Calculated properties

According to PBE0-1/3, AgBr$_2$Li$_4$N [R$\bar{3}$m] has a theoretical smallest direct gap of 2.865 eV, a shear modulus (Hill average) of 17.74 GPa, a Young's modulus (Hill average) of 46.47 GPa, an elastic constant C11 of 66.64 GPa, an elastic constant C12 of 28.97 GPa and an elastic constant C13 of 25.48 GPa. At the PBEsol level, NiAl2 [Cmmm] shows a formation energy of -0.3 eV/atom. At the HSE06 level, Ni$_2$Si$_2$Zr [I4/mmm] ((001) in-plane biaxial strain of -1.2%) shows a lowest optical phonon at the zone centre (negative if imaginary) of 170.4 cm⁻¹. According to r2SCAN, CoZn$_2$ [P$\bar{3}$m1] has a magnetic moment of 0.5 μB/atom. At the r2SCAN level, TaWN [P4/nmm] shows a theoretical band gap of 0.0 eV. At the r2SCAN level, AgCu [P6$_3$/mmc] (remark: without LO-TO splitting) shows a highest zone-center phonon of 272 cm-1. According to r2SCAN+rVV10, Se$_3$TeTi$_2$ [P$\bar{6}$m2] has a formation energy of -1.0 eV/atom. According to rVV10, IrRu$_2$V$_3$ [C2/m] (lattice fixed to that of V$_3$Co$_2$Ir) has a density of states within about 0.2 eV of the Fermi level of 1.154 states/eV per atom. At the MS0 level, Si$_3$Sn [P$\bar{3}$m1] shows a volume of 23 Å³/atom. At the PBEsol level, CaZn2P2 [P-3m1] (-3% biaxial strain in the (0001) plane) shows a lattice constant a of 3.867 Å, a lattice constant c of 6.846 Å, a density of 4.360 g/cm³, a mean distance to the nearest neighbour of 2.456 Å, a shortest distance from Zn to its first shell of neighbours of 2.355 Å and a longest distance from Zn to its first shell of neighbours of 2.519 Å. Measurements on unstrained CaZn2P2 (trigonal P-3m1 Zintl phase) find a = 4.038, c = 6.836 Å (powder X-ray diffraction refinement). According to r2SCAN, RhBiS [P213] (remark: without LO-TO splitting) has a highest zone-center phonon of 311 cm-1. At the HSE06 level, TiPtO4 [I41md] shows a theoretical smallest direct gap of 2.374 eV. At the PBEsol level, CHf$_3$N$_2$Ti [I4mm] shows a density of states within about 0.2 eV of the Fermi level of 0.497 states/eV per atom, a shear modulus (Hill average) of 126.2 GPa, a Young's modulus (Hill average) of 319.4 GPa, an elastic constant C11 of 421.2 GPa, an elastic constant C12 of 146.6 GPa and an elastic constant C13 of 117.1 GPa. According to PBEsol+SOC, NiSe$_4$W [P2/c] has a density of states within about 0.4 eV of the Fermi level of 0.660 states/eV per atom. According to r2SCAN+rVV10+SOC, Ir$_7$NiTa$_4$ [C2/m] ((001) in-plane biaxial strain of +2%) has a density of states within about 0.4 eV of the Fermi level of 0.549 states/eV per atom, an energy relative to the unstrained cell of 18.06 meV/atom and a mean in-plane stress, positive in tension of 9.386 GPa. According to CAM-B3LYP, CdHg2Zn2Se5 [I-4m2] has a theoretical smallest direct gap of 3.220 eV. At the PBEsol level, MgBi4O8 [P-1] shows a formation energy of -1.3 eV/atom. At the PBEsol level, Cu10CoNi [I4/mmm] shows a volume of 11 Å³/atom. According to r2SCAN, LiSrP [R-3m] (remark: doubtful) has an electron effective mass of 0.27 m_e. At the PBEsol level, HfV3O8 [Immm] shows a formation energy of -2.6 eV/atom. At the GFN1-xTB (tight binding) level, Ge$_7$Pb [R3] shows a lowest optical phonon at the zone centre (negative if imaginary) of 35.42 cm⁻¹. At the PET-MAD-S 1.6 (machine-learned potential) level, GaIn$_4$N$_5$ [R3m] (remark: without LO-TO splitting) shows a highest zone-center phonon of 667 cm-1. At the LDA level, TiPtPd2 [P4/mmm] shows a formation energy of -0.8 eV/atom. According to HSE06, MgPt$_5$ [Cmmm] (ε_[100] = +1.5%, uniaxial) has a theoretical band gap of 0.0 eV. According to r2SCAN, AlGa$_2$In$_2$P$_5$ [I$\bar{4}$m2] has a formation energy of -0.5 eV/atom. According to GFN1-xTB (tight binding), Si$_3$Sn$_7$ [R3m] has a shear modulus (Hill average) of 17.44 GPa, a Young's modulus (Hill average) of 47.76 GPa, an elastic constant C11 of 84.56 GPa, an elastic constant C12 of 53.38 GPa, an elastic constant C13 of 43.84 GPa and an elastic constant C33 of 97.53 GPa. According to r2SCAN+D3(BJ)-ATM, CsAgCdO2 [C2/m] has an electron effective mass of 0.32 m_e. At the HSE06 level, AlGaN$_2$ [P4/mmm] shows a theoretical smallest direct gap of 3.679 eV. According to LDA, α-titanium has a density of states within about 0.2 eV of the Fermi level of 1.131 states/eV per atom and a mean Fermi velocity of 2.698 10⁵ m/s. According to r2SCAN, Cd$_2$KMg$_2$P$_3$ [R$\bar{3}$m] (remark: without LO-TO splitting) has a highest zone-center phonon of 382 cm-1. According to r2SCAN, Al$_3$SeTe$_2$ [C2/m] has a lattice constant a of 7.018 Å, a lattice constant b of 4.029 Å, a lattice constant c of 4.045 Å, a density of 4.909 g/cm³, a mean distance to the nearest neighbour of 2.801 Å and a mean distance from Te to its 6 nearest neighbours of 2.897 Å. At the r2SCAN level, Cu$_2$NiSe$_4$Si [Fmm2] (remark: doubtful: it includes the strain energy of another functional's geometry) shows a formation energy of -0.3 eV/atom.